Calculated properties

## Pb2CdSeTe2 in P3m1, #156, O_i⁰, supercell size: 24 atoms
DFT-LDA results
theoretical widest gap near the Fermi level: 0.452 eV
theoretical gap between filled and empty levels: 0.452 eV

## YAlO2S in P4mm
DFT-LDA results
theoretical widest gap near the Fermi level: 3.161 eV
theoretical gap between filled and empty levels: 3.161 eV

## SnSi2 in P2/m, #10
HISS results
theoretical widest gap near the Fermi level: 0.830 eV
theoretical gap between filled and empty levels: 0.830 eV

## α-V2O5 in Pmmn
HSE results
theoretical widest gap near the Fermi level: 3.401 eV
theoretical gap between filled and empty levels: 3.401 eV
measured: band gap 2.24 eV (orthorhombic, semiconducting state, below transition temperature)

## anhydrous calcium sulfate (CaSO4) in I4_1/a, #88, O_i⁰, supercell size: 24 atoms
PBE0 results
theoretical widest gap near the Fermi level: 7.757 eV
theoretical gap between filled and empty levels: 7.757 eV

## In2GaSe2S in P3m1, #156, S_Ga⁰ (site 1 of 2), supercell size: 36 atoms
Hartree-Fock results
remark: doubtful
theoretical widest gap near the Fermi level: 6.557 eV

## LiFeW2O8 in C2/c
HSE results
remark: not the ground state
theoretical widest gap near the Fermi level: 3.474 eV
theoretical gap between filled and empty levels: 3.474 eV
largest spin moment on one atom: 4.167 μB
measured: ordered moment 4.2 μB (monoclinic wolframite-type double tungstate, for Fe, 5 K, neutron powder diffraction)

## La2BiO5 in C2, #5, N_O (site 2 of 5), 1 out of 20
r²SCAN results
theoretical widest gap near the Fermi level: 0.894 eV
theoretical gap between filled and empty levels: 0.894 eV

## CsAgTeS3 in P21/c, Sb substituting for S (site 3 of 3), 1 in 12
GGA-PBEsol results
theoretical widest gap near the Fermi level: 0.840 eV
theoretical gap between filled and empty levels: 0.000 eV
measured: undoped CsAgTeS3 (β-KAgTeS3 type): band gap 2.4 eV

## chalcopyrite silver aluminium diselenide, Ge_Al, 1 out of 10
HSE results
theoretical widest gap near the Fermi level: 0.998 eV
theoretical gap between filled and empty levels: 0.375 eV
net spin moment of the cell: 1 μB
largest spin moment on one atom: 0.150 μB
measured: undoped AgAlSe2 (I-42d): band gap 2.7 eV (powder, diffuse reflectance)

## ordered Mg0.5Zn0.5O in P-42_1m, #113, Zn_Mg⁰ (site 2 of 2), supercell size: 32 atoms
B3LYP results
theoretical widest gap near the Fermi level: 3.876 eV
theoretical gap between filled and empty levels: 3.876 eV
measured: Mg0.5Zn0.5O (alloy): band gap 4.5 eV (film)

## In3Al2P4Sb in Cm, neutral In vacancy (site 3 of 3), 30-atom cell
RS-DDH results
remark: doubtful
theoretical widest gap near the Fermi level: 0.562 eV
net spin moment of the cell: 1 μB

## Y6RuI10 in P-1, #2
HSE results
theoretical widest gap near the Fermi level: 1.652 eV
theoretical gap between filled and empty levels: 0.705 eV

## ordered Ga0.625Al0.375Te0.375Se0.625 in P3m1, #156, P_Se (site 5 of 5), 1 out of 15
HSE06+D3(BJ) results
theoretical widest gap near the Fermi level: 0.647 eV
theoretical gap between filled and empty levels: 0.000 eV

## theta-Al2O3 in C2/m, Au substituting for Al (6-fold site), 1 in 12
DD-RSH-CAM results
remark: doubtful
theoretical widest gap near the Fermi level: 5.248 eV
measured: undoped Al2O3 (θ, C2/m): band gap 7.4 eV

## YSc3In2N6 in P2/m, #10
HSE results
theoretical widest gap near the Fermi level: 1.925 eV
theoretical gap between filled and empty levels: 1.925 eV

## ordered Si0.5Ge0.5 in C2, #5, Vac_Ge⁰ (site 2 of 3), supercell size: 30 atoms
HSE results
theoretical widest gap near the Fermi level: 0.342 eV
theoretical gap between filled and empty levels: 0.000 eV
measured: Si0.5Ge0.5 (alloy, amorphous): optical gap 1.45 eV (film, hydrogenated a-Si,Ge:H, about 50 at.% Ge, glow discharge, Tauc plot)

## BaAg2SiSTe3 in P1, #1
r²SCAN results
theoretical widest gap near the Fermi level: 0.740 eV
theoretical gap between filled and empty levels: 0.740 eV

## alpha-strontium metasilicate in C2/c, #15, Se_Si (site 2 of 2), 1 out of 6
MS0 results
theoretical widest gap near the Fermi level: 2.849 eV
theoretical gap between filled and empty levels: 2.849 eV

## La5Y3S8 in R-3m, #166
HSE results
theoretical widest gap near the Fermi level: 1.692 eV
theoretical gap between filled and empty levels: 0.000 eV

## beta-cristobalite SiO2 in I-42d
MN15-L results
theoretical widest gap near the Fermi level: 4.901 eV
theoretical gap between filled and empty levels: 4.901 eV
measured: SiO2 (amorphous): band gap 8.9 eV (approximate)

## HfSHBr, In_Hf in a sheet, 1 out of 9
HSEsol results
theoretical widest gap near the Fermi level: 2.644 eV
largest spin moment on one atom: 0.061 μB

## wurtz-stannite Cu2CdSiS4
optB88-vdW results
theoretical widest gap near the Fermi level: 1.309 eV
theoretical gap between filled and empty levels: 1.309 eV
measured: band gap 2.45 eV (wurtz-stannite, 300 K, indirect)

## ordered Cd0.2Zn0.8S0.4Te0.6 in Cm, #8
r2SCAN+D3(BJ) results
theoretical widest gap near the Fermi level: 0.918 eV
theoretical gap between filled and empty levels: 0.918 eV